DFT results

At the DFT (PBE) level, PbSO4 in Cmcm shows an energy of formation of -1.44 eV/atom. In experiments on PbSO4 (orthorhombic, Pnma), the formation enthalpy is -920 kJ/mol.
At the HSE06 hybrid DFT level, RbGd$_3$O$_4$F$_2$ in P2$_1$/m, #11 shows a net moment of 0.00 μB/atom.
According to r2SCAN meta-GGA, CsIr2SnSb in I4mm has an energy of formation of -0.30 eV/atom.
According to HSE06 hybrid DFT, LiAlGe$_2$P$_4$ in I-4, #82 has a calculated band gap of 2.00 eV.
At the DFT (PBE) level, L10 MnGa shows an energy of formation of -0.10 eV/atom.
According to PBE linear response, mean field, inverse Heusler Fe$_2$CoSi in F-43m, #216 (transition: Curie) has a mean-field Curie temperature by linear response of 1379 K.
At the DD-r2SCANH level, K$_2$LiAlF$_6$ (potassium lithium aluminum fluoride) in P4/mmm, #123 shows a calculated band gap of 13.13 eV.
At the DFT (PBE) level, Cr$_3$VN$_4$ (chromium vanadium nitride) in P-6m2, #187 shows a bulk modulus of 350 GPa.
According to r2SCAN+rVV10, SrRu$_2$O$_6$ (strontium ruthenium oxide) in P-31m, #162 has a volume of 13.6 Å³/atom.
According to HSE06 hybrid DFT, lithium metaborate (LiBO$_2$) in Pmc2$_1$, #26 has a calculated least direct gap of 8.44 eV, a density of 2.89 g/cm³ and an energy above competing phases of 73 meV/atom. In the lab, LiBO2 (P21/c) shows an optical gap of 7.56 eV (vacuum-UV transmission cutoff) and a density of 2.18 g/cm³.
According to r2SCAN+rVV10, HgCr(BF$_4$)$_2$ in P-1, #2 has a volume of 14.3 Å³/atom.
According to r2SCAN+D4, niobium triiodide (NbI$_3$) in C2/m, #12 has a density of 5.51 g/cm³ and a states at Fermi level of 0.121 per eV per atom.
At the DFT (PBEsol) level, TmLuO$_3$ (thulium lutetium oxide) in R32, #155 shows a volume of 13.5 Å³/atom.
At the HSEsol level, Na$_2$ZnSiTe$_4$ in I-4, #82 shows a calculated least direct gap of 2.62 eV, a calculated band gap with spin-orbit coupling of 2.23 eV, a density of 4.22 g/cm³ and an energy above competing phases of 36 meV/atom.
According to HSE06 hybrid DFT, KSnF$_5$ (potassium tin fluoride) in P4/mmm, #123 has a calculated band gap of 6.75 eV.
According to r2SCAN meta-GGA, LiTaS$_2$ (lithium tantalum sulfide) in P2$_1$/m, #11 has a shear modulus of 52.2 GPa and a Young's modulus of 129 GPa.
At the r2SCAN+rVV10 level, RbTaSe3 in R3m shows a net moment of 0.00 μB/atom.
According to r2SCAN meta-GGA, tetraindium triselenide (In$_4$Se$_3$) in R-3m, #166 has a net moment of 0.00 μB/atom.
According to r2SCAN meta-GGA, TlTiF$_4$ (thallium titanium fluoride) in Imma, #74 has a density of 5.15 g/cm³, an energy above competing phases of 51 meV/atom and a cohesive energy of 4.78 eV/atom.
At the r2SCAN+rVV10 level, La2MnGaO6 in P21/c shows a calculated band gap of 1.06 eV.
At the GW (G₀W₀@HSE06) level, Ca3AsCl3 in Pm-3m shows a calculated band gap of 4.10 eV.
According to r2SCAN meta-GGA, LiMoF$_4$ (lithium molybdenum fluoride) in Cmmm, #65 has a net moment of 0.00 μB/atom.
According to HSE06 hybrid DFT, BaMgSbF in P4/nmm, #129 has a volume of 26.1 Å³/atom.
According to r2SCAN+U, LaFeTh$_2$O$_6$ (lanthanum iron thorium oxide) in R-3m, #166 has an energy of formation of -3.54 eV/atom.